Simulation summary

Compound & Symmetry & Case & Method & Remark & Result & observed \\
\hline
Ca1 S2 & Immm & with the lattice vectors of BaS$_{2}$ & hybrid DFT (HSE06) & - & calculated band gap 1.83 eV & - \\
InGa3Bi4S4 & P1 & - & r2SCAN+D3(BJ) & - & hole mass (harmonic mean over directions) 0.239 m_e; highest zone-centre vibration of the computed cell 308.3 cm⁻¹; energy of mixing from InBiS and GaBiS in the C2/m structure 1.231 meV/atom & - \\
Ba2 Mn1 Se6 Ti1 & P-3m1 & +1.5% isotropic strain within the (0001) plane & DFT (PBEsol) & not the ground state & lowest optical phonon at the zone centre (negative if imaginary) -42.23 cm⁻¹ & - \\
Ga1 Hf1 Pt1 & P6$_{3}$/mmc & - & optB86b-vdW & - & energy of formation -0.89 eV/atom & - \\
Hg1 O2 & Pa-3 & - & DFT (PBEsol) & without LO-TO splitting & top optical phonon 790 cm-1 & - \\
Ag2SiS3 & Cmc21 & - & DFT (PBEsol) & - & calculated smallest direct gap 1.537 eV & - \\
Ge4 Hf1 Sc1 & Pm & - & BEEF-vdW & - & calculated band gap 0.00 eV & - \\
Si2 Ta1 Ti1 & Pmc2$_{1}$ & - & DFT (r2SCAN) & - & volume 14.9 Å³/atom & - \\
O4 Sb1 Sc1 & Cmmm & - & DFT (PBEsol) & - & mean electron mass 0.33 m_e & - \\
Cs1 H4 K1 Rb2 & P4/mmm & -4.5% isotropic strain within the (001) plane & DFT (PBEsol) & - & lowest optical phonon at the zone centre (negative if imaginary) 16.16 cm⁻¹ & - \\
Al1 Ca2 F8 & C2/m & +1.5% shear deformation between [100] and [010] & DFT (r2SCAN) & without LO-TO splitting & top optical phonon 617 cm-1 & - \\
Co1 Mo1 Ru1 Si3 & Pmm2 & - & DFT (r2SCAN) & - & volume 14.5 Å³/atom & - \\
As1 B2 N1 & P-4m2 & +0.5% isotropic strain within the (001) plane & hybrid DFT (HSE06) & - & volume 9.5 Å³/atom & - \\
LiNbO3-type ZnGeO3 & R3c & +1% uniaxial strain along [11-20] & DFT (PBEsol) & - & lowest optical phonon at the zone centre (negative if imaginary) 122.2 cm⁻¹; mean electronic relative permittivity 4.880; long-wavelength refractive index (mean over directions) 2.209 & - \\
LaHf2Zn3In6 & C2/m & - & DFT (r2SCAN) & - & density of states within about 0.4 eV of the Fermi level 0.330 states/eV per atom; highest zone-centre vibration of the computed cell 205.7 cm⁻¹ & - \\
In1 Mg5 Zn1 & P4/mmm & - & SCAN+rVV10 & - & energy of formation -0.08 eV/atom & - \\
Pb3O4 & Pbam & +3% uniaxial strain along [010] & hybrid DFT (HSE06) & - & calculated smallest direct gap 2.579 eV & - \\
ζ′-Au$_{5}$Sn & - & - & DFT (PBEsol) & - & lowest optical phonon at the zone centre (negative if imaginary) 41.69 cm⁻¹ & - \\
Ge1 Mn1 Sr1 & P4/nmm & -2% strain applied along the [001] axis & AM05 & - & net moment 0.73 μB/atom & - \\
β-V$_{2}$O$_{5}$ & P2$_{1}$/m & - & r2SCAN+D3(BJ) & - & volume 11.2 Å³/atom & V2O5 (Pmmn): volume 12.65 Å³/atom (diffraction) \\
C4 Ca1 Cd1 N4 S4 & C2 & - & PET-OMAD-S (machine-learned potential) & - & shear modulus (Hill average) 6.31 GPa; Young's modulus (Hill average) 15.96 GPa; Poisson's ratio (Hill average) 0.263; longitudinal speed of sound in a polycrystal 2.874 km/s; transverse speed of sound in a polycrystal 1.629 km/s; elastic Debye temperature 201.4 K & - \\
AgZn2Al & I-4m2 & - & r2SCAN+SOC & - & energy of formation 0.03 eV/atom & - \\
TaW3Rh2 & Cmmm & - & DFT (PBEsol) & - & volume 15.2 Å³/atom & - \\
NaLiScMnSe4 & P2/m & - & r2SCAN+rVV10 & - & density of states within about 0.4 eV of the Fermi level 0.238 states/eV per atom; spin polarisation near the Fermi level 89.44 %; largest spin moment on one atom 4.069 μB & - \\